AgTiO2F perovskite
functional: optB86b-vdW
density ρ: 5.95 g cm⁻³
energy relative to competing phases: 110 meV per atom

LiMg4Sb3 (lithium magnesium antimonide) (space group R-3m)
functional: mBJ
calculated Eg^dir − Eg (mBJ): 0.81 eV

Tl2I3Br (space group I4mm)
functional: r²SCAN
high-frequency dielectric constant ε∞: 5.68
frequency of the lowest-lying optic mode at the zone centre: 17 cm⁻¹
highest Γ-point phonon frequency including LO–TO splitting: 168 cm⁻¹

K34Cd5SiO24 (space group P31m)
functional: r2SCAN with independent particles and HSE06's gap, where absorption reaches 1 per μm
remark: by direct transitions alone, 0.02 eV above the indirect gap
photon energy at α = 1 × 10⁴ cm⁻¹: 2.88 eV

KSm2Sb3Se8 (space group Pnma)
functional: derived from perturbation theory for the dielectric response (r2SCAN)
greatest of the three principal refractive indices: 4.16
average Born effective charge of Sb: 5.37 e

NaAgF4 (sodium silver fluoride) (space group I4/mcm), temperature: 300
functional: Boltzmann equation in PET-MAD, on a structure that the potential relaxed and DFT didn't
off-diagonal share of the lattice thermal conductivity at 300 K in an MLIP-based BTE calculation: 14 %
fractional four-phonon scattering rate Γ4/Γ_tot of heat-carrying phonons at 300 K from the Boltzmann transport equation (BTE) using an ML interatomic potential: 16 %
MLIP-BTE mean free path Λ50 at 50% thermal conductivity accumulation at 300 K: 8.9 nm

YSnSbO6 (space group Pna21)
functional: HSE
calculated energy band gap: 4.34 eV

K2CoH5 (potassium cobalt hydride) (space group Immm)
functional: r²SCAN
net spin moment: 0.00 μB/atom

Li7Si2 (lithium silicide) (space group P6/mmm)
functional: r²SCAN
formation energy from the elements: -0.21 eV per atom

CuGe2P3 (space group Cc)
functional: r²SCAN
net spin moment: 0.00 μB/atom

K3Lu2Zn5Ge5 (potassium lutetium zinc germanide) (space group P-6m2)
functional: r²SCAN
charge-current spin polarization Pj (majority spin positive): 0.0 %
smallest principal plasma frequency: 0.10 eV
maximum plasma frequency over all directions: 3.21 eV
resistivity–mean free path product: 52.2 10⁻¹⁶ Ω m²
ρλ figure of merit along the optimum axis: 34.9 10⁻¹⁶ Ω m²
root mean square Fermi velocity: 6.08 10⁵ m/s

Ca2PdTiO6 (calcium palladium titanium oxide) (space group P21/c)
functional: r²SCAN
density ρ: 4.88 g cm⁻³
energy relative to competing phases: 19 meV per atom
cohesive energy Ec: 5.55 eV per atom

rubidium indium molybdate (RbInMo2O8) (space group P-3)
functional: r2SCAN+rVV10
formation energy from the elements: -2.15 eV per atom

LiAcSb2Se (space group P4/nmm)
functional: r2SCAN+rVV10
energy relative to competing phases: 36 meV per atom
electronic density of states at the Fermi level N(EF): 0.32 per eV per atom

Tl4V2O7 (space group P63mc)
functional: r2SCAN+rVV10
density ρ: 6.99 g cm⁻³
cohesive energy Ec: 4.82 eV per atom
observed: Tl4V2O7 (phase not stated): density 8.21 g/cm³ (292 K)

LiRh2Sb (lithium rhodium antimonide) (space group Fm-3m)
functional: PBEsol, at 300 K with vibrations
PBEsol volume at 300 K including vibrational effects: 14.38 Å3/atom

SrAs (space group R-3m)
functional: r2SCAN+rVV10
remark: the magnetic order is undecided
largest atom-resolved magnetic moment: 0.21 μ_B
spontaneous magnetization: 0.01 T
magnitude of the spin polarisation P at the Fermi energy: 59 %
energy by which FM order is favored over the best competing order: 2 meV per magnetic atom

RbAuC4 (rubidium gold carbide) (space group P6/mmm)
functional: r2SCAN+rVV10
density ρ: 5.21 g cm⁻³
energy relative to competing phases: -2 meV per atom
cohesive energy Ec: 6.02 eV per atom
electronic density of states at the Fermi level N(EF): 0.20 per eV per atom

Sr2PtTiO6 (strontium platinum titanium oxide) (space group I4/m)
functional: r²SCAN
net spin moment: 0.00 μB/atom

Na2(BF4)(BH4) (space group P1), gap: G0W0, wavelength: 157, thickness: 500
functional: r2SCAN with independent particles and G0W0's gap, at long wavelengths
long-wavelength refractive index (IPA): 1.37
independent-particle birefringence Δn in the long-wavelength limit: 0.011

ScCo3B2 (space group P6/mmm)
functional: GGA-PBEsol
atomic volume: 9.9 Å3/atom
observed: volume 10.27 Å³/atom (diffraction)

NaBi(CO3)2 (space group C2/c)
functional: HSE
calculated lowest direct bandgap: 5.22 eV
calculated Eg (with SOC): 4.32 eV
density ρ: 4.48 g cm⁻³
energy relative to competing phases: 9 meV per atom

Li2Ca2(CO3)3 (space group R3)
functional: r²SCAN
net spin moment: 0.00 μB/atom

Lu-In compound LuIn2 (space group P6/mmm)
functional: r²SCAN
formation energy from the elements: -0.41 eV per atom

TaO2(OCN) (space group P21)
functional: r²SCAN
high-frequency dielectric constant ε∞: 3.67

NaLa2Zn5I2 (sodium lanthanum zinc iodide) (space group R-3m)
functional: r²SCAN
formation energy from the elements: -0.76 eV per atom

Mg-Pt-Bi compound MgPt2Bi3 (space group R3m)
functional: r2SCAN with spin-orbit coupling
mean spin-splitting energy ⟨ΔE⟩ at EF (r²SCAN): 137 meV

mercuric bromoiodide (HgIBr) (space group Cmc21)
functional: r2SCAN+rVV10
density ρ: 6.32 g cm⁻³
energy relative to competing phases: 6 meV per atom
cohesive energy Ec: 1.66 eV per atom

Th-Zr-Bi compound ThZrBi (space group I4/mmm)
functional: r2SCAN+rVV10
atomic volume: 28.0 Å3/atom

HgBeGeSe4 (space group I-4)
functional: r2SCAN+rVV10
net spin moment: 0.00 μB/atom

Mg-Cu-Sn compound Mg3Cu2Sn3 (space group P3m1)
functional: r²SCAN
lowest principal plasma energy: 3.65 eV
solar absorptance of a flat surface: 30 %
localised surface plasmon Q factor (−ε1/ε2) for 633 nm light: 1.60
reflectance at 633 nm: 72 %
visible light transmittance of a film 10 nm thick: 60 %
polarization contrast in reflectance at 633 nm: 7 points

BeInPO4 (space group Pna21)
functional: r2SCAN+rVV10
calculated energy band gap: 2.59 eV